Simulation summary

| Formula | Symmetry | Case | Method | Mean atomic volume [A^3/atom] | experiment |
|---|---|---|---|---|---|
| tetragonal AlK2O6Ta | #123 | P4/mmm ordering, 33% unlike pairs | r2SCAN+D3(BJ)-ATM+SOC | 12 | - |
| tetragonal ordered Cd0.5Zn0.5Te | #115 | - | Stillinger-Weber (force field) | 31 | - |
| delta-GaSe | #186 | -2.4% axial strain in the [1-100] direction | rev-vdW-DF2 | 25 | unstrained GaSe (P63mc): volume = 24.41 Å³/atom (diffraction) |
| cubic AgPd7 | #225 | - | HSE06 | 15 | - |